orthorhombic Hf₂Te₂HF₃ [Fmmm] / PET-MAD-S 1.6 (machine-learned potential) / shear modulus (Hill average): 35.50 GPa / Young's modulus (Hill average): 90.47 GPa / highest zone-centre vibration of the computed cell: 1590 cm⁻¹ / energy of mixing from HfTeF2 and HfTeH2 in the P4/mmm structure: 24.28 meV/atom / Poisson's ratio (Hill average): 0.274 / longitudinal speed of sound in a polycrystal: 4.385 km/s
cubic AlTi₃C [Pm3̄m] / LAK / density of states within about 0.4 eV of the Fermi level: 0.619 states/eV per atom
monoclinic SnHfSe₄ [C2/m] / LDA (remark: doubtful: it includes the strain energy of another functional's geometry) / formation energy: -0.77 eV/atom
GaAlNAs [R3m], neutral Ga vacancy, 28-atom cell / PBEsol / mean outward shift of the defect site's first shell of neighbours: 0.494 Å / largest shift of a host atom: 0.502 Å
GeS (germanium monosulfide), sheet / HSE03 / ionization potential: 5.42 eV
cubic tricesium hexafluoroaluminate, (110) surface, 6.5 Å thick film / PBE0@PBE / calculated band gap: 7.50 eV
monoclinic Sn₂Ge₂S₅Se₃ [Cm] / PBEsol / calculated band gap: 0.00 eV
trigonal Au₂Ge₂Te₅ [P3̄m1] / PET-OMAD-S (machine-learned potential) (remark: doubtful: the cell is unstable against strain in DFT) / elastic constant C44: 30.09 GPa
Ga₂AlIn₃S₆, sheet / HSE06 (remark: doubtful) / electron affinity: 4.18 eV
InGaO3 [Pna21] / mBJ / calculated band gap: 3.36 eV [experimental value: InGaO3 (β-Ga2O3 type, C2/m): band gap 3.3 eV (approximate)]
monoclinic ordered Ta₀.₅Nb₀.₅C [C2/m], (010) surface, 6.3 Å thick film / PBEsol / mean distance to the nearest neighbour: 2.117 Å / distance between the film's outermost nuclei: 4.705 Å / shortest distance between two atoms: 2.063 Å
CuInAl4S8 [R3m] / PBE / lattice constant a: 7.174 Å / lattice constant c: 17.78 Å
triclinic ordered PbSe₀.₅Te₀.₅ [P1̄], neutral Pb-on-Se antisite, periodic cell with 32 atoms / r2SCAN (remark: doubtful: the moment doesn't fit the electron count, so bands are partly filled on this k-mesh) / calculated gap between filled and empty levels: 0.000 eV
Cd3S2Se [Imm2], (010) surface, 12.6 Å film / PBEsol / surface energy: 0.43 J/m2
tetragonal PaYO₄ [I4₁/amd], neutral interstitial Li atom, periodic cell with 24 atoms / PBEsol (remark: doubtful: the moment doesn't fit the electron count, so bands are partly filled on this k-mesh) / net spin moment of the cell: 0.642 μB / largest spin moment on one atom: 0.128 μB
rhombohedral ZnCdMg₂S₄ [R3̄m], (112̄0) surface, 3.7 Å thick film / PBEsol / ionization potential: 6.36 eV
WSSe [P3m1], sheet, 3 layers / HSE06@PBE / calculated smallest direct gap: 1.096 eV [experimental value: WSSe (alloy, P63/mmc): optical gap 1.77 eV (1 layer, micro-photoluminescence peak)]
monoclinic Al₂Cu₃ [C2/m], (001) surface, 10.3 Å thick film / PBEsol / surface energy: 1.55 J/m2
MnSb2F12 [P-1], sheet, 2 layers / LDA / electron affinity: 6.78 eV
BaTaSbO6 [P312] / PBE (remark: doubtful: it includes the strain energy of another functional's geometry) / formation energy: -2.43 eV/atom
rhombohedral GaAlIn₂O₆ [R3] / PBEsol / static dielectric constant: 13.9
pyrite-type MgTe2 [Pa-3], (111) surface, 4.1 Å film / LAK / work function: 4.69 eV
B20 cobalt monosilicide [P2₁3], (001) surface, 8.8 Å thick film / r2SCAN / work function: 4.50 eV [experimental value: CoSi (P213): work function 4.87 eV (polycrystal)]
cubic tantalum monocarbide / AM05 / calculated band gap: 0.00 eV
monoclinic Al₂YN₃ [P2₁/m], (100) surface, 5.6 Å thick film / AM05 (remark: doubtful: it includes the strain energy of another functional's geometry) / surface energy: 3.11 J/m2
trigonal AlInSc₂N₄ [P3m1], (112̄0) surface, 8.7 Å thick film / HSEsol / electron affinity: 2.70 eV
Nb2CN [Pmm2], neutral Nb vacancy (next to 4 C and 2 N), 32-atom cell / r2SCAN / density of states within about 0.4 eV of the Fermi level: 0.420 states/eV per atom
rhombohedral AlScAs₂ [R3̄m] / MACE-MPA-0 (machine-learned potential) / bulk modulus: 83 GPa
trigonal CdMgSTe [P3m1] / PET-MAD-S 1.6 (machine-learned potential) / volume: 29.0 Å³/atom
rhombohedral Ga₂In₃P₂As₃ [R3m], (112̄0) surface, 8.3 Å thick film / PBEsol / surface energy: 0.61 J/m2
monoclinic AlGaY₃N₅ [Cm], neutral Y vacancy (site 1 of 3), 30-atom cell, chemical potentials of the pure elements / PBEsol / formation energy: 7.90 eV
trigonal Al₂InP₂As [P3m1], (112̄0) surface, 8.0 Å thick film / LDA / calculated band gap: 1.29 eV